Computed values

compound	symmetry	observed	functional	remark	ΔEf [eV atom⁻¹]
orthorhombic TiNi₅	No. 65	-	HSE06	-	-0.17
cubic Rb₃SeO₄H	No. 215	-	PBEsol	-	-1.17
rhombohedral NaK₄NBr₂	No. 166	-	MACE-MPA-0 (machine-learned potential)	doubtful: it relaxed to a cell whose proportions differ from the given one's by over 8%	-0.64
orthorhombic V₅Si	No. 65	-	PET-MAD-S 1.6 (machine-learned potential)	-	-0.27
Zr2PdZn	P4/mmm	-	rev-vdW-DF2	-	-0.47
monoclinic Au₂Al	No. 11	Au2Al (γ): formation enthalpy = -104.7 kJ/mol	N12	-	-0.26
tetragonal YGe₂TaO₈	No. 82	-	PBEsol	-	-2.48
monoclinic CsLiSnBr₂Cl₄	No. 5	-	MACE-MPA-0+D3(BJ) (machine-learned potential)	-	-1.57
BaLa2ZnS5	I4/mcm	-	PET-MAD-S 1.6 (machine-learned potential)	-	-2.22
tetragonal LiBaSb	No. 129	-	PET-MAD-S 1.6 (machine-learned potential)	-	-1.17
SnPb3Ge2Si2	C2	-	HSE06	doubtful: it includes the strain energy of another functional's geometry	0.26
HfTi2Fe6Sn3	Immm	-	SCAN	doubtful: it includes the strain energy of another functional's geometry	-0.23
Pb3Ge2Sn	Imm2	-	r²SCAN	-	0.21
monoclinic Al₃BN₂P₂	No. 6	-	optB86b-vdW	doubtful: it includes the strain energy of another functional's geometry	-0.78
tetragonal AgNiP	No. 139	-	PET-OMat-S (machine-learned potential)	-	-0.12
trigonal Co₆N	No. 162	-	LDA	-	-0.05
cubic IrRe₃	No. 221	-	PBEsol	-	-0.10
hexagonal Nb₂RuN	No. 187	-	LDA	-	-0.63
Ge2In2Te5	P-3m1	-	r2SCAN+rVV10	-	-0.23
hexagonal Pt₃Sb	No. 194	-	r²SCAN	-	-0.09
monoclinic Tl₂LiAgThO₄	No. 8	-	r²SCAN	-	-1.87
orthorhombic In₂Al₃As₃Bi₂	No. 44	-	AM05	-	-0.09
tetragonal Zr₂Ga	No. 140	formation enthalpy = -160 kJ/mol (give or take 0.022, by direct synthesis calorimetry)	optB86b-vdW	doubtful: it includes the strain energy of another functional's geometry	-0.49
tetragonal Na₂ZnGeTe₄	No. 82	-	PBEsol	-	-0.43
tetragonal ordered Ba₀.₅Sr₀.₅In	No. 123	-	LDA	-	-0.56
tetragonal Hf₂IrPtCu₂Al₂	No. 115	-	r²SCAN	-	-0.76
ZrSn2S2Se4	P3m1	-	r²SCAN	doubtful: it includes the strain energy of another functional's geometry	-0.85
rhombohedral InGa₅BAs₇	No. 160	-	r2SCAN+rVV10	-	-0.26
trigonal Ti₂Ta₄CN₅	No. 156	-	PBEsol	-	-1.22
Sr3ZnO	Pm-3m	-	PBEsol	-	-1.11
tetragonal MgLa₂InN	No. 123	-	SevenNet-l3i5 (machine-learned potential)	-	-0.76
triclinic Ca₂LaRuO₆	No. 2	-	r²SCAN	not the ground state	-2.60